Calculated properties

| formula | symmetry | case | functional | remark | result | measured |
|---|---|---|---|---|---|---|
| In2ZrBr6 | R-3 | - | rev-vdW-DF2 | - | bulk modulus B 15 GPa | - |
| ordered Sr0.75Ca0.25Al2 | Cm | neutral V_Al (site 2 of 4), 36-atom cell, from the pure elements | DFT-HSE06 | doubtful: it includes the strain energy of another functional's geometry | formation energy E_f 1.21 eV | - |
| diplatinum silicide | P31m | Nb_Pt (4-fold site), 1 in 18 | DFT-HSE06 | - | near-Fermi-level density of states (DOS, window half-width ≈ 0.4 eV) 0.218 states/eV per atom | - |
| HfAuAl | F-43m | neutral Hf interstitial, 48-atom cell | LC-ωPBE | doubtful: the k-mesh, or the interpolation on it, may be too coarse | theoretical largest gap near E_F 2.954 eV; theoretical HOMO-LUMO gap 2.954 eV | - |
| Cs2GeBr6 | Fm-3m | (111) surface, 12.3 Å film | DFT-r2SCAN | - | surface formation energy 0.09 J/m2 | - |
| IrGa4Al | I4/mcm | - | DFT-HSE06 | - | near-Fermi-level density of states (DOS, window half-width ≈ 0.4 eV) 0.284 states/eV per atom | - |
| antimony oxysulfide | Cmc2_1 | - | DFT-PBEsol | - | volume 20.7 Å³/atom | Sb2OS2 (P-1): volume = 21.36 Å³/atom (diffraction) |
| copper aluminium ditelluride | - | neutral V_Cu in a sheet, 36-atom cell | DFT-HSE06 | - | theoretical largest gap near E_F 1.757 eV; maximum site-projected spin moment 0.095 μB | - |
| Ba3CaRu2O9 | P-3m1 | Cu_Ru, 25% Cu | DFT-r2SCAN | - | spin polarisation of the electronic states near the Fermi level 36.45 % | - |
| Pt5Zn2Al(100) surface | Pbam | 13.5 Å film | PET-OMat-S (machine-learned potential) | - | surface formation energy 1.63 J/m2 | - |
| LaRhAsF(101) surface | P4/nmm | 10.9 Å film | DFT (LDA) | - | near-Fermi-level density of states (DOS, window half-width ≈ 0.2 eV) 0.334 states/eV per atom | - |
| LiBaSb | P6_3/mmc | neutral V_Li, 24-atom cell, from the pure elements | DFT-PBEsol | - | formation energy E_f 1.52 eV | - |
| ordered Mg0.4Cd0.6S0.6Se0.4 | Cm | N_S (next to 1 Cd and 3 Mg), 1 in 9 | DFT-PBEsol | doubtful: the moment doesn't fit the electron count, so bands are partly filled on this k-mesh | theoretical largest gap near E_F 1.166 eV; theoretical HOMO-LUMO gap 0.000 eV | - |
| ordered W0.75Mo0.25Se0.75Te1.25 | P3m1 | Pt_W (next to 6 Se), 1 in 9 | DFT-r2SCAN | doubtful: it includes the strain energy of another functional's geometry | substitutional energy 2.27 eV | - |
| Sn3SiGe | Imma | - | SOGGA | - | ΔE_f 0.10 eV per atom | - |
| Ti3SnH | Pm-3m | neutral V_H, 35-atom cell, from the pure elements | DFT-HSE06 | doubtful: it includes the strain energy of another functional's geometry | formation energy E_f 1.12 eV | - |
| In2GaPSb2 | P3m1 | neutral P_In (next to 3 P and 1 Sb), 24-atom cell | DFT-r2SCAN | - | theoretical HOMO-LUMO gap 0.000 eV | - |
| SrMgRh4 | F-43m | neutral O_i, 24-atom cell | DFT-r2SCAN | - | maximum change in position of a host atom 0.298 Å | - |
| Mg2IrSi2 | P4/mbm | - | DFT-HSE06 | - | near-Fermi-level density of states (DOS, window half-width ≈ 0.4 eV) 0.134 states/eV per atom | - |
| ordered In0.5GaAl0.5O3 | C2/c | - | DFT-PBEsol | - | electron effective mass 0.26 m_e | - |
| In4Al3P2As5 | P1 | neutral V_P (next to 3 Al and 1 In), 28-atom cell | r²SCAN+D3(BJ) | doubtful | net spin magnetization integrated over the cell 0.333 μB; maximum site-projected spin moment 0.041 μB | - |
| ordered Ta0.5Nb0.5C(001) surface | I4_1/amd | 6.7 Å film | PBEsol+DMFT | - | theoretical bandgap 0.00 eV | - |
| Sr2Hg4In2BiSb | Cm | - | r²SCAN+rVV10 | doubtful: it includes the strain energy of another functional's geometry | formation energy referenced to the C2/m phases of SrHg2InBi and SrHg2InSb 0.608 meV atom⁻¹ | - |
| Sc5SbSe5(100) surface | C2/m | 5.8 Å film | TM | - | ionisation energy 3.72 eV | - |